Relaxed structures from a DFT study of Li on Ta's site in Ta3N5 (Cmcm)

They can include metastable forms and reference structures, such as a clean host or a free molecule. Learned potentials proposed many of the starting structures, and made any amorphous part.

A periodic cell (LiN100Ta59, atomic moments summing to 1.4 μB), relaxed in r2SCAN with forces of up to 0.31 eV/Å left:
160
Lattice="5.8084 -5.1308 10.2984 5.8084 -5.1308 -10.2984 13.553 5.1308 0" pbc="T T T"
Ta 15.479 -1.346 -9.666
N 13.554 -1.965 -9.541
N 5.805 -4.925 -8.375
Ta 9.676 -3.055 -7.723
Ta 13.549 -3.096 -7.721
N 11.622 -2.372 -7.72
N 15.466 -2.408 -7.72
N 5.81 -5.046 -7.146
N 9.673 -4.627 -6.383
N 13.55 -4.641 -6.38
N 15.494 0.513 -6.37
N 9.7 -1.97 -5.865
N 13.555 -1.965 -5.901
N 17.406 -1.974 -5.932
N 21.321 -1.973 -5.934
Ta 9.689 -6.475 -5.785
N 5.802 -2.08 -5.765
Ta 19.36 -1.451 -5.75
Ta 7.713 -1.423 -5.84
Ta 11.621 -1.356 -5.762
Ta 15.484 -1.346 -5.778
Ta 13.565 -3.75 -4.541
Ta 17.412 -3.762 -4.544
Ta 9.708 -3.738 -4.546
N 19.362 -3.115 -4.454
Ta 15.467 1.386 -4.531
N 7.782 -3.165 -4.357
N 15.496 -3.153 -4.392
N 11.64 -3.15 -4.377
Ta 5.808 -3.551 -4.31
N 3.825 -3.165 -4.34
N 13.537 2.022 -4.328
N 19.35 -0.387 -4.104
N 9.7 -5.601 -3.943
N 13.595 -5.603 -3.938
N 7.807 -0.482 -3.91
N 11.637 -0.468 -3.914
N 15.452 -0.472 -3.926
N 11.62 -7.771 -2.563
Ta 9.605 -7.088 -2.582
Ta 13.645 -7.104 -2.575
N 9.718 -2.671 -2.565
N 13.571 -2.699 -2.576
N 17.432 -2.664 -2.606
N 5.813 -2.634 -2.563
N 21.259 -2.641 -2.616
Ta 3.791 -1.951 -2.562
Ta 7.841 -1.971 -2.566
Ta 11.655 -2.009 -2.566
Ta 15.488 -2 -2.582
Ta 19.336 -1.945 -2.584
Ta 13.524 3.2 -2.573
N 11.622 2.47 -2.541
N 15.446 2.499 -2.528
N 19.348 -0.44 -1.271
N 9.614 -5.603 -1.236
N 13.622 -5.611 -1.235
N 17.441 -5.599 -1.232
N 21.262 -5.604 -1.218
N 3.892 -0.469 -1.199
N 7.787 -0.471 -1.206
N 11.649 -0.476 -1.224
N 15.483 -0.47 -1.229
Ta 11.616 -8.684 -0.816
N 9.634 -8.296 -0.795
N 13.588 -8.298 -0.779
N 3.88 -3.16 -0.767
N 7.758 -3.156 -0.76
N 11.632 -3.167 -0.76
N 15.499 -3.151 -0.764
N 19.346 -3.117 -0.825
N 9.682 1.976 -0.755
N 13.551 2.01 -0.695
Ta 9.691 -3.788 -0.607
Ta 13.565 -3.795 -0.614
Ta 17.424 -3.754 -0.624
Ta 5.825 -3.726 -0.586
Ta 21.275 -3.744 -0.614
Ta 7.75 1.382 -0.604
Ta 11.587 1.363 -0.604
Ta 15.528 1.367 -0.602
N 11.61 -7.187 0.613
Ta 17.428 -6.487 0.616
Ta 7.771 -1.362 0.632
Ta 11.628 -1.384 0.618
Ta 15.49 -1.381 0.615
Ta 19.36 -1.364 0.593
Ta 3.881 -1.343 0.643
Ta 13.55 3.62 0.578
N 15.511 -7.102 0.722
Ta 9.705 -6.547 0.687
Ta 13.523 -6.549 0.693
N 21.268 -1.973 0.711
N 5.824 -1.964 0.761
N 9.694 -1.97 0.772
N 13.564 -1.967 0.773
N 17.432 -1.967 0.752
N 11.594 3.16 0.787
N 15.513 3.166 0.788
N 9.738 -4.66 1.223
N 13.512 -4.659 1.223
N 5.817 -4.639 1.215
N 17.447 -4.628 1.22
N 21.297 -4.619 1.225
N 3.871 0.503 1.24
N 7.737 0.49 1.236
N 11.574 0.471 1.22
N 15.535 0.474 1.219
Li 11.612 -7.962 2.563
N 9.57 -7.382 2.575
N 13.649 -7.39 2.576
Ta 5.819 -3.104 2.572
Ta 9.701 -3.128 2.576
Ta 13.552 -3.129 2.576
Ta 17.431 -3.098 2.576
Ta 21.296 -3.056 2.575
N 3.903 -2.417 2.576
N 7.76 -2.439 2.576
N 11.628 -2.434 2.576
N 15.5 -2.44 2.575
N 19.357 -2.353 2.58
Ta 11.599 1.994 2.58
Ta 15.501 1.998 2.579
N 13.553 2.52 2.564
N 9.743 -4.662 3.927
N 13.505 -4.662 3.929
N 5.819 -4.642 3.936
N 17.442 -4.628 3.932
N 11.58 0.47 3.929
N 15.529 0.473 3.929
N 5.823 -1.961 4.389
N 9.693 -1.973 4.379
N 13.562 -1.969 4.379
N 17.427 -1.967 4.401
N 21.273 -1.972 4.443
Ta 9.708 -6.551 4.46
Ta 7.766 -1.363 4.524
Ta 11.626 -1.383 4.535
Ta 15.487 -1.378 4.539
Ta 19.36 -1.374 4.543
Ta 5.821 -3.726 5.728
Ta 9.689 -3.789 5.758
Ta 13.561 -3.797 5.766
Ta 17.421 -3.755 5.776
Ta 15.516 1.374 5.752
N 3.88 -3.157 5.919
N 7.754 -3.157 5.915
N 11.628 -3.168 5.912
N 15.496 -3.154 5.918
N 9.617 -5.604 6.388
N 11.652 -0.476 6.374
N 15.478 -0.469 6.379
N 19.342 -0.434 6.42
N 9.713 -2.675 7.719
N 13.567 -2.696 7.729
Ta 11.652 -2.008 7.717
Ta 15.484 -1.997 7.732
N 19.348 -0.394 9.268
N 11.637 -3.149 9.53
Ta 9.706 -3.736 9.7

A periodic cell (LiN100Ta59, charge +2), relaxed in r2SCAN:
160
Lattice="5.8084 -5.1308 10.2984 5.8084 -5.1308 -10.2984 13.553 5.1308 0" pbc="T T T"
Ta 15.468 -1.334 -9.668
N 13.551 -1.962 -9.538
N 5.837 -4.752 -8.284
Ta 13.539 -3.096 -7.724
Ta 9.67 -3.042 -7.724
N 11.615 -2.368 -7.724
N 15.466 -2.419 -7.724
N 5.834 -4.747 -7.164
N 9.668 -4.618 -6.391
N 13.549 -4.641 -6.386
N 15.506 0.52 -6.372
N 9.697 -1.969 -5.862
N 13.55 -1.962 -5.91
N 17.401 -1.932 -5.944
N 21.33 -1.929 -5.947
Ta 9.708 -6.458 -5.794
Ta 7.725 -1.422 -5.817
Ta 11.62 -1.351 -5.764
Ta 15.467 -1.333 -5.78
N 5.805 -2.114 -5.742
Ta 19.363 -1.683 -5.638
Ta 13.55 -3.753 -4.548
Ta 17.355 -3.797 -4.525
Ta 9.706 -3.734 -4.542
Ta 15.472 1.384 -4.527
N 15.485 -3.152 -4.404
N 19.365 -3.186 -4.44
N 11.638 -3.145 -4.383
Ta 5.812 -3.568 -4.27
N 3.83 -3.18 -4.323
N 7.781 -3.178 -4.344
N 13.541 2.025 -4.336
N 19.353 -0.422 -4.144
N 9.722 -5.6 -3.954
N 13.603 -5.603 -3.947
N 7.813 -0.481 -3.908
N 11.645 -0.465 -3.914
N 15.43 -0.474 -3.928
N 11.626 -7.756 -2.603
Ta 9.603 -7.072 -2.589
Ta 13.657 -7.097 -2.59
N 9.722 -2.679 -2.566
N 13.574 -2.704 -2.579
N 17.436 -2.665 -2.617
N 21.256 -2.63 -2.632
Ta 7.849 -1.967 -2.559
Ta 11.658 -2.016 -2.575
Ta 15.49 -2.003 -2.584
Ta 3.796 -1.941 -2.56
Ta 13.529 3.212 -2.611
N 5.818 -2.625 -2.547
Ta 19.337 -1.919 -2.539
N 11.627 2.466 -2.532
N 15.448 2.502 -2.519
N 19.353 -0.427 -1.269
N 9.622 -5.605 -1.239
N 13.622 -5.612 -1.24
N 17.453 -5.596 -1.235
N 21.239 -5.605 -1.221
N 3.913 -0.469 -1.195
N 7.796 -0.473 -1.202
N 11.623 -0.483 -1.229
N 15.522 -0.475 -1.236
Ta 11.62 -8.7 -0.879
N 9.639 -8.311 -0.826
N 13.589 -8.31 -0.805
N 3.896 -3.16 -0.757
N 7.771 -3.157 -0.756
N 11.64 -3.157 -0.758
N 15.503 -3.142 -0.762
N 19.35 -3.106 -0.813
N 13.557 1.944 -0.709
N 9.676 1.978 -0.745
Ta 9.704 -3.785 -0.604
Ta 13.568 -3.793 -0.617
Ta 17.424 -3.755 -0.625
Ta 5.847 -3.713 -0.567
Ta 21.28 -3.747 -0.622
Ta 11.546 1.334 -0.625
Ta 15.582 1.341 -0.62
Ta 7.741 1.378 -0.602
Ta 13.554 3.447 0.488
N 11.614 -7.246 0.593
Ta 17.428 -6.482 0.615
Ta 7.785 -1.361 0.636
Ta 11.636 -1.389 0.628
Ta 15.496 -1.386 0.626
Ta 19.366 -1.368 0.614
Ta 3.9 -1.328 0.645
N 15.505 -7.1 0.713
Ta 9.704 -6.555 0.665
Ta 13.533 -6.554 0.669
N 21.282 -1.972 0.707
N 5.836 -1.963 0.765
N 9.705 -1.98 0.774
N 13.57 -1.966 0.773
N 17.437 -1.962 0.756
N 11.593 3.199 0.794
N 15.522 3.202 0.797
N 9.763 -4.675 1.221
N 13.505 -4.667 1.219
N 5.833 -4.641 1.218
N 17.442 -4.625 1.218
N 21.314 -4.612 1.222
N 3.861 0.513 1.241
N 7.739 0.49 1.236
N 11.58 0.485 1.215
N 15.538 0.488 1.214
Li 11.615 -7.6 2.575
N 9.59 -7.379 2.575
N 13.639 -7.375 2.575
Ta 5.836 -3.111 2.574
Ta 9.708 -3.145 2.574
Ta 13.556 -3.142 2.574
Ta 17.439 -3.098 2.575
Ta 21.313 -3.047 2.574
N 3.909 -2.431 2.575
N 7.774 -2.45 2.575
N 11.638 -2.43 2.574
N 15.505 -2.432 2.575
N 19.368 -2.347 2.574
Ta 11.579 2.007 2.575
Ta 15.53 2.01 2.575
N 13.557 2.631 2.574
N 9.761 -4.674 3.928
N 13.505 -4.667 3.93
N 5.833 -4.641 3.931
N 17.441 -4.625 3.931
N 11.58 0.484 3.933
N 15.537 0.488 3.935
N 5.836 -1.963 4.383
N 9.704 -1.98 4.374
N 13.57 -1.966 4.376
N 17.436 -1.963 4.393
N 21.281 -1.973 4.442
Ta 9.703 -6.555 4.484
Ta 7.784 -1.361 4.513
Ta 11.635 -1.389 4.521
Ta 15.495 -1.385 4.523
Ta 19.365 -1.368 4.536
Ta 5.847 -3.712 5.715
Ta 9.704 -3.785 5.753
Ta 13.568 -3.793 5.766
Ta 17.425 -3.754 5.774
Ta 15.583 1.341 5.769
N 3.896 -3.159 5.905
N 7.771 -3.157 5.905
N 11.64 -3.157 5.907
N 15.503 -3.141 5.911
N 9.622 -5.605 6.388
N 11.623 -0.482 6.378
N 15.522 -0.475 6.386
N 19.352 -0.427 6.418
N 9.722 -2.678 7.715
N 13.573 -2.704 7.729
Ta 11.657 -2.015 7.724
Ta 15.489 -2.004 7.733
N 19.353 -0.422 9.292
N 11.637 -3.146 9.532
Ta 9.705 -3.734 9.691

A periodic cell (LiN100Ta59, charge -1, atomic moments summing to 0.7 μB), relaxed in r2SCAN with forces of up to 0.28 eV/Å left:
160
Lattice="5.8084 -5.1308 10.2984 5.8084 -5.1308 -10.2984 13.553 5.1308 0" pbc="T T T"
Ta 15.478 -1.358 -9.661
N 13.551 -1.978 -9.54
N 5.795 -4.92 -8.467
Ta 9.673 -3.07 -7.718
Ta 13.549 -3.106 -7.715
N 11.62 -2.386 -7.717
N 15.46 -2.412 -7.717
N 19.353 -0.035 -7.221
N 13.547 -4.654 -6.376
N 9.67 -4.64 -6.377
N 15.483 0.501 -6.362
N 9.694 -1.982 -5.865
N 13.55 -1.977 -5.896
N 17.415 -1.967 -5.932
N 21.298 -1.965 -5.932
Ta 9.673 -6.487 -5.779
N 5.797 -2.081 -5.786
Ta 7.696 -1.436 -5.84
Ta 11.613 -1.37 -5.757
Ta 15.485 -1.357 -5.775
Ta 19.354 -1.328 -5.795
Ta 9.699 -3.751 -4.54
Ta 13.565 -3.758 -4.535
Ta 17.432 -3.759 -4.543
Ta 15.464 1.377 -4.525
N 3.826 -3.174 -4.352
N 7.772 -3.175 -4.367
N 11.633 -3.164 -4.375
N 15.495 -3.158 -4.392
N 19.356 -3.132 -4.427
Ta 5.802 -3.599 -4.34
N 13.53 2.002 -4.329
N 19.344 -0.409 -4.012
N 9.694 -5.612 -3.931
N 13.584 -5.615 -3.928
N 7.79 -0.493 -3.907
N 11.625 -0.481 -3.908
N 15.454 -0.481 -3.92
Ta 9.607 -7.108 -2.573
Ta 13.629 -7.121 -2.563
N 5.806 -2.666 -2.578
N 9.702 -2.687 -2.564
N 13.563 -2.711 -2.573
N 17.424 -2.683 -2.59
N 21.26 -2.662 -2.594
Ta 3.804 -1.972 -2.562
Ta 7.815 -1.99 -2.569
Ta 11.642 -2.026 -2.561
Ta 15.484 -2.016 -2.581
Ta 19.334 -1.962 -2.607
Ta 13.523 3.172 -2.565
N 11.612 -7.804 -2.534
N 11.611 2.46 -2.546
N 15.451 2.481 -2.535
N 9.608 -5.616 -1.232
N 13.616 -5.622 -1.231
N 17.434 -5.61 -1.225
N 21.259 -5.614 -1.213
N 3.886 -0.482 -1.199
N 7.774 -0.485 -1.207
N 11.637 -0.492 -1.222
N 15.478 -0.485 -1.227
N 19.341 -0.459 -1.245
Ta 11.607 -8.707 -0.771
N 9.631 -8.308 -0.776
N 13.582 -8.31 -0.764
N 3.874 -3.169 -0.761
N 7.744 -3.168 -0.756
N 11.621 -3.183 -0.757
N 15.489 -3.163 -0.76
N 19.338 -3.134 -0.797
N 9.677 1.966 -0.757
N 13.546 1.978 -0.719
Ta 5.812 -3.755 -0.58
Ta 9.678 -3.8 -0.606
Ta 13.558 -3.805 -0.609
Ta 17.42 -3.763 -0.617
Ta 21.263 -3.754 -0.605
Ta 7.747 1.37 -0.602
Ta 11.59 1.352 -0.602
Ta 15.512 1.355 -0.602
N 11.606 -7.166 0.617
Ta 17.424 -6.498 0.622
Ta 3.874 -1.361 0.645
Ta 7.759 -1.374 0.631
Ta 11.616 -1.393 0.622
Ta 15.482 -1.388 0.617
Ta 19.35 -1.378 0.602
Ta 13.546 3.634 0.585
N 15.509 -7.115 0.725
Ta 9.699 -6.557 0.7
Ta 13.518 -6.557 0.704
N 21.259 -1.985 0.721
N 5.816 -1.97 0.77
N 9.684 -1.982 0.774
N 13.553 -1.977 0.778
N 17.419 -1.982 0.761
N 11.592 3.145 0.782
N 15.502 3.15 0.784
N 9.72 -4.666 1.229
N 13.514 -4.664 1.229
N 5.805 -4.649 1.23
N 17.436 -4.643 1.23
N 21.29 -4.635 1.235
N 3.865 0.488 1.242
N 7.737 0.479 1.238
N 11.562 0.459 1.22
N 15.532 0.462 1.219
Li 11.608 -8.05 2.548
N 13.547 2.457 2.538
N 9.564 -7.403 2.578
N 13.646 -7.41 2.576
Ta 5.806 -3.11 2.581
Ta 9.689 -3.135 2.582
Ta 13.542 -3.134 2.583
Ta 17.42 -3.109 2.584
Ta 21.288 -3.068 2.583
N 3.895 -2.419 2.583
N 7.751 -2.444 2.582
N 11.617 -2.441 2.582
N 15.49 -2.449 2.583
N 19.346 -2.371 2.589
Ta 11.609 1.985 2.587
Ta 15.48 1.988 2.586
N 5.803 -4.65 3.945
N 9.727 -4.668 3.933
N 13.498 -4.668 3.934
N 17.434 -4.641 3.939
N 11.569 0.463 3.933
N 15.525 0.468 3.936
N 5.813 -1.972 4.398
N 9.682 -1.981 4.39
N 13.552 -1.975 4.386
N 17.417 -1.978 4.409
N 21.266 -1.98 4.445
Ta 9.712 -6.564 4.463
Ta 7.755 -1.374 4.534
Ta 11.615 -1.387 4.545
Ta 15.479 -1.381 4.549
Ta 19.353 -1.382 4.551
Ta 5.803 -3.743 5.741
Ta 9.677 -3.8 5.765
Ta 13.551 -3.808 5.77
Ta 17.412 -3.767 5.783
Ta 15.481 1.379 5.756
N 3.868 -3.16 5.922
N 7.74 -3.17 5.926
N 11.618 -3.178 5.919
N 15.485 -3.166 5.922
N 9.623 -5.617 6.393
N 11.648 -0.481 6.379
N 15.463 -0.473 6.383
N 19.334 -0.453 6.423
N 9.703 -2.685 7.727
N 13.559 -2.704 7.732
Ta 11.643 -2.015 7.721
Ta 15.477 -2.003 7.735
N 19.344 -0.416 9.249
N 11.632 -3.163 9.531
Ta 9.701 -3.75 9.705

A periodic cell (LiN100Ta59, charge +1, atomic moments summing to 0.7 μB), relaxed in r2SCAN with forces of up to 0.14 eV/Å left:
160
Lattice="5.8084 -5.1308 10.2984 5.8084 -5.1308 -10.2984 13.553 5.1308 0" pbc="T T T"
Ta 15.467 -1.338 -9.669
N 13.549 -1.963 -9.543
N 5.809 -4.898 -8.317
Ta 13.539 -3.097 -7.726
Ta 9.669 -3.05 -7.726
N 11.616 -2.37 -7.726
N 15.461 -2.416 -7.726
N 5.811 -4.901 -7.136
N 9.674 -4.625 -6.39
N 13.546 -4.641 -6.385
N 15.491 0.516 -6.373
N 9.695 -1.969 -5.868
N 13.548 -1.963 -5.908
N 17.398 -1.948 -5.946
N 21.325 -1.947 -5.947
Ta 9.701 -6.467 -5.793
N 5.8 -2.078 -5.751
Ta 7.712 -1.419 -5.837
Ta 11.614 -1.353 -5.766
Ta 15.466 -1.338 -5.783
Ta 19.358 -1.612 -5.692
Ta 13.552 -3.752 -4.547
Ta 17.376 -3.784 -4.535
Ta 9.702 -3.735 -4.548
Ta 15.466 1.389 -4.53
N 7.778 -3.173 -4.36
N 15.487 -3.154 -4.401
N 19.362 -3.156 -4.45
N 11.635 -3.147 -4.384
Ta 5.806 -3.557 -4.311
N 3.826 -3.174 -4.338
N 13.537 2.026 -4.332
N 19.35 -0.408 -4.146
N 9.709 -5.601 -3.951
N 13.595 -5.603 -3.943
N 7.81 -0.479 -3.915
N 11.638 -0.466 -3.917
N 15.437 -0.473 -3.932
N 11.621 -7.765 -2.583
Ta 9.606 -7.078 -2.586
Ta 13.646 -7.1 -2.582
N 9.715 -2.679 -2.57
N 13.57 -2.7 -2.582
N 17.434 -2.662 -2.616
N 5.812 -2.63 -2.572
N 21.256 -2.634 -2.627
Ta 7.838 -1.969 -2.571
Ta 11.652 -2.014 -2.575
Ta 15.487 -2.002 -2.589
Ta 3.796 -1.946 -2.567
Ta 19.336 -1.925 -2.566
Ta 13.528 3.208 -2.583
N 11.625 2.469 -2.535
N 15.446 2.497 -2.526
N 19.35 -0.43 -1.276
N 9.614 -5.605 -1.239
N 13.621 -5.611 -1.239
N 17.446 -5.597 -1.236
N 21.245 -5.604 -1.221
N 3.901 -0.469 -1.202
N 7.787 -0.472 -1.21
N 11.628 -0.481 -1.23
N 15.506 -0.473 -1.237
Ta 11.614 -8.689 -0.844
N 9.633 -8.307 -0.814
N 13.586 -8.306 -0.795
N 3.887 -3.158 -0.765
N 7.759 -3.155 -0.764
N 11.632 -3.162 -0.763
N 15.5 -3.146 -0.769
N 19.346 -3.104 -0.821
N 9.678 1.977 -0.751
N 13.553 1.972 -0.7
Ta 9.693 -3.785 -0.611
Ta 13.564 -3.792 -0.619
Ta 17.423 -3.753 -0.628
Ta 5.832 -3.722 -0.581
Ta 21.275 -3.744 -0.621
Ta 11.567 1.346 -0.618
Ta 7.743 1.379 -0.607
Ta 15.552 1.353 -0.617
Ta 13.551 3.518 0.539
N 11.609 -7.208 0.595
Ta 17.424 -6.483 0.614
Ta 7.775 -1.361 0.628
Ta 11.629 -1.388 0.62
Ta 15.492 -1.383 0.617
Ta 19.362 -1.371 0.606
Ta 3.894 -1.335 0.639
N 15.505 -7.1 0.715
Ta 9.707 -6.55 0.68
Ta 13.52 -6.55 0.685
N 21.274 -1.973 0.707
N 5.83 -1.961 0.762
N 9.697 -1.976 0.768
N 13.565 -1.967 0.767
N 17.431 -1.965 0.75
N 11.59 3.182 0.793
N 15.518 3.185 0.794
N 9.747 -4.665 1.221
N 13.506 -4.66 1.22
N 5.824 -4.641 1.21
N 17.44 -4.624 1.216
N 21.298 -4.615 1.222
N 3.866 0.507 1.237
N 7.737 0.49 1.232
N 11.574 0.476 1.215
N 15.536 0.48 1.213
Li 11.612 -7.881 2.572
N 9.578 -7.386 2.572
N 13.64 -7.389 2.572
Ta 5.828 -3.109 2.572
Ta 9.702 -3.135 2.572
Ta 13.552 -3.132 2.573
Ta 17.431 -3.097 2.573
Ta 21.303 -3.052 2.574
N 3.908 -2.427 2.573
N 7.766 -2.443 2.572
N 11.631 -2.429 2.573
N 15.501 -2.433 2.573
N 19.36 -2.346 2.573
Ta 11.581 1.996 2.573
Ta 15.52 1.999 2.572
N 13.553 2.558 2.572
N 9.745 -4.665 3.925
N 13.507 -4.66 3.926
N 5.824 -4.64 3.932
N 17.441 -4.625 3.93
N 11.576 0.477 3.931
N 15.534 0.48 3.932
N 5.83 -1.963 4.384
N 9.697 -1.976 4.376
N 13.565 -1.966 4.377
N 17.431 -1.965 4.395
N 21.274 -1.972 4.439
Ta 9.706 -6.55 4.465
Ta 7.776 -1.361 4.517
Ta 11.629 -1.388 4.526
Ta 15.492 -1.383 4.53
Ta 19.362 -1.369 4.539
Ta 5.833 -3.724 5.726
Ta 9.694 -3.785 5.756
Ta 13.565 -3.792 5.764
Ta 17.425 -3.752 5.774
Ta 15.553 1.353 5.762
N 3.888 -3.159 5.909
N 7.76 -3.155 5.909
N 11.633 -3.161 5.908
N 15.5 -3.146 5.915
N 9.616 -5.603 6.384
N 11.629 -0.48 6.375
N 15.505 -0.472 6.382
N 19.349 -0.432 6.422
N 9.715 -2.676 7.715
N 13.569 -2.7 7.727
Ta 11.652 -2.013 7.721
Ta 15.486 -2.001 7.734
N 19.35 -0.41 9.29
N 11.634 -3.146 9.529
Ta 9.701 -3.735 9.693

A periodic cell (LiN50Ta29, charge +2), relaxed in r2SCAN with forces of up to 0.54 eV/Å left:
80
Lattice="0 -10.2616 0 0 0 10.2984 -9.6807 -5.1308 0" pbc="T T T"
Ta -9.636 -6.739 0.508
Ta -1.877 -6.426 0.471
Ta -3.915 -11.668 0.606
Ta -5.767 -6.455 0.61
N -5.821 -12.25 0.717
Ta -7.811 -11.679 0.727
N -0.064 -7.251 0.744
N -1.962 -1.978 0.744
N -7.694 -6.998 0.817
N -3.731 -7.088 0.964
N -7.835 -9.763 1.22
N -4.029 -9.816 1.185
N -5.791 -4.631 1.234
N -1.863 -4.638 1.223
N -0.966 -9.912 1.786
N -1.803 -9.233 2.099
Ta -5.805 -13.331 2.589
N -7.615 -12.505 2.588
Ta -7.832 -8.267 2.607
Ta -4.121 -8.299 2.562
N -5.88 -7.669 2.578
Ta -1.948 -3.105 2.606
N -3.861 -2.39 2.579
N -0.021 -2.381 2.574
Li -9.379 -13.298 2.712
N -3.872 -9.797 3.93
N -5.804 -4.631 3.922
N -9.48 -14.938 3.969
N -7.8 -9.748 3.95
N -1.922 -4.6 3.953
N -3.753 -7.083 4.175
N -5.79 -12.235 4.436
N -7.694 -7.068 4.389
N -0.07 -7.022 4.368
N -1.912 -1.956 4.413
Ta -7.799 -11.641 4.457
Ta -3.873 -11.642 4.536
Ta -5.768 -6.461 4.548
Ta -9.615 -6.474 4.557
Ta -1.893 -6.405 4.689
Ta -9.652 -13.974 5.61
Ta -3.849 -8.912 5.741
Ta -5.812 -3.709 5.75
Ta -7.692 -8.881 5.781
Ta -1.914 -3.644 5.778
N -7.747 -13.375 5.89
N -5.763 -8.258 5.879
N -1.937 -8.257 5.934
N -3.851 -3.132 5.93
N -9.633 -8.233 5.97
N -7.679 -10.709 6.379
N -3.857 -10.722 6.384
N -5.744 -5.592 6.36
N -1.934 -5.542 6.418
N -0.015 -0.403 6.449
N -9.666 -12.875 7.737
N -5.797 -12.94 7.72
Ta -3.847 -12.254 7.712
Ta -7.675 -12.196 7.691
N -3.893 -7.82 7.715
Ta -9.627 -7.052 7.663
Ta -5.784 -7.095 7.718
Ta -1.999 -7.147 7.694
N -7.712 -7.77 7.753
N -1.892 -2.654 7.76
N -1.947 -5.563 9.042
N -7.687 -10.727 9.076
N -3.848 -10.74 9.051
N -5.737 -5.602 9.091
N -9.661 -5.488 9.319
Ta -9.674 -13.799 9.456
N -1.983 -8.267 9.478
N -3.874 -3.153 9.52
N -7.73 -13.394 9.556
N -5.774 -8.258 9.583
N -9.639 -8.233 9.586
Ta -7.662 -8.934 9.678
Ta -3.88 -8.925 9.663
Ta -5.826 -3.725 9.689
Ta -1.979 -3.688 9.682

A periodic cell (LiN50Ta29, charge +2), relaxed in HSE06 with forces of up to 0.17 eV/Å left:
80
Lattice="0 -10.2616 0 0 0 10.2984 -9.6807 -5.1308 0" pbc="T T T"
Ta -9.679 -6.842 0.487
Ta -3.872 -11.63 0.627
N -0.005 -7.247 0.595
Ta -5.804 -6.5 0.624
N -5.79 -12.265 0.72
Ta -7.74 -11.704 0.677
N -3.895 -7.147 0.715
Ta -1.939 -6.575 0.681
N -7.733 -7.097 0.798
N -1.946 -1.967 0.795
N -7.766 -9.806 1.205
N -3.866 -9.783 1.224
N -1.916 -4.675 1.202
N -5.825 -4.65 1.221
N -9.621 -14.978 2.023
N -7.651 -12.517 2.573
Ta -7.724 -8.284 2.571
Ta -3.876 -8.222 2.574
N -5.801 -7.564 2.573
Li -0.005 -7.541 2.573
N -2.042 -7.373 2.573
Ta -1.97 -3.156 2.571
Ta -5.819 -3.087 2.573
N -0.003 -2.494 2.571
N -3.882 -2.444 2.571
N -9.623 -14.973 3.113
N -7.758 -9.806 3.942
N -3.857 -9.783 3.924
N -5.826 -4.65 3.928
N -1.917 -4.674 3.945
N -7.733 -7.097 4.346
N -5.789 -12.265 4.424
N -3.896 -7.147 4.429
N -1.947 -1.97 4.35
Ta -7.741 -11.705 4.473
Ta -3.872 -11.631 4.522
Ta -1.939 -6.572 4.467
Ta -5.806 -6.5 4.525
N -0.006 -7.248 4.552
Ta -9.679 -6.841 4.652
Ta -3.905 -8.899 5.744
Ta -5.78 -3.77 5.746
Ta -7.689 -8.964 5.765
Ta -1.999 -3.83 5.768
N -9.678 -8.287 5.883
N -5.837 -8.3 5.93
N -3.846 -3.174 5.925
N -7.703 -13.441 5.96
Ta -0.006 -8.667 5.988
N -1.976 -8.313 5.962
N -9.68 -5.546 6.178
N -7.68 -10.755 6.375
N -3.868 -10.753 6.355
N -5.808 -5.62 6.358
N -2.019 -5.625 6.375
N -5.724 -12.917 7.724
Ta -7.551 -12.23 7.724
Ta -3.79 -12.229 7.725
N -7.829 -7.756 7.725
N -3.95 -7.801 7.724
N -0.001 -7.719 7.723
Ta -5.871 -7.106 7.723
Ta -2.117 -7.095 7.724
Ta -9.67 -6.938 7.725
N -1.848 -2.628 7.723
N -7.668 -10.755 9.068
N -3.857 -10.753 9.088
N -5.808 -5.621 9.086
N -2.02 -5.624 9.069
N -9.679 -5.542 9.264
N -7.704 -13.441 9.487
Ta -0.007 -8.665 9.457
N -5.837 -8.301 9.518
N -1.977 -8.313 9.487
N -3.847 -3.175 9.523
N -9.679 -8.293 9.562
Ta -7.69 -8.964 9.678
Ta -3.907 -8.899 9.699
Ta -5.782 -3.772 9.698
Ta -2.001 -3.83 9.677
